Simulation summary

As measured, HfC (Fm-3m) has a work function of 4.63 eV. Within DFT (PBE), a (001)-oriented surface of rock salt HfC (d_slab = 11.6 Å) is found to have a work function Φ of 4.17 eV.
A (100)-oriented surface of monoclinic MoFeSi2 (P21) (d_slab = 14.0 Å) was studied in DFT (PBEsol), where its average nearest-neighbor distance equals 2.340 Å, its distance between the top and bottom atomic planes of the slab equals 12.81 Å and its smallest interatomic separation equals 2.256 Å.
Within DFT (PBEsol), a (100)-oriented surface of rutile RuO2 (d_slab = 6.7 Å) is found to have an electronic DOS in a window of about ±0.2 eV centered on the Fermi energy of 0.706 states/eV per atom.
trigonal ordered GaSe0.5S0.5 (P-3m1) was studied in PET-OMAD-S+D3(BJ) (machine-learned potential), where its formation energy from the elements equals -0.62 eV per atom.
Within RPBE, Ta3TiC4 (P4/mmm) is found to have an electronic DOS in a window of about ±0.4 eV centered on the Fermi energy of 0.299 states/eV per atom.
Within rev-vdW-DF2, L21 AlRu2Ti (remark: doubtful) is found to have an electronic DOS in a window of about ±0.4 eV centered on the Fermi energy of 0.720 states/eV per atom.
Within MACE-MPA-0 (machine-learned potential), cubic ordered Pb4C3Sn0.5Ge0.5 (F-43m) is found to have a volume per atom of 22.9 Å³ per atom.
A 2D sheet of monoclinic MoZrS4 (Cm) (2L) was studied in DFT (PBE), where its electronic DOS in a window of about ±0.2 eV centered on the Fermi energy equals 0.565 states/eV per atom.
Within DFT (PBE), a (11-20)-oriented surface of trigonal ordered Mg0.5Zn0.5S0.5Se0.5 (P3m1) (d_slab = 4.1 Å) is found to have a specific surface energy of 0.35 J/m².
Within DFT-LDA, a (11-20)-oriented surface of rhombohedral CsSbF6 (R-3) (d_slab = 7.6 Å) is found to have an ionisation energy of 9.88 eV.
Within DFT (PBEsol), a (110)-oriented surface of tetragonal Al2Ru (I4/mmm) (d_slab = 17.7 Å) is found to have a specific surface energy of 1.96 J/m².
Within RPBE, rhombohedral Al2InYO6 (R3) is found to have a theoretical electronic band gap of 3.34 eV.
In experiments on bulk Cu2O (Pn-3m), the band gap is 2.2 eV (direct). Within PBE+D3, the (111) surface of Cu2O (Pn-3m) (12.2 Å film) is found to have a theoretical Eg^dir of 0.501 eV.
Within r2SCAN meta-GGA, a (010)-oriented surface of orthorhombic ordered PdSi0.5Ge0.5 (Pmc21) (d_slab = 18.5 Å) is found to have a work function Φ of 4.33 eV.
Within DFT (PBE), Mg5ZnO6 (P31m) is found to have a mass density of 3.212 g/cc, an average nearest-neighbor distance of 1.988 Å, an a of 5.718 Å, a unit-cell edge length c of 5.165 Å, an average distance from Zn to its 4 nearest neighbors of 2.016 Å and an average distance from Mg to its 4 nearest neighbors of 1.991 Å.
Within DFT-LDA, V6Bi3Sb (R3m) is found to have a volume per atom of 17.8 Å³ per atom.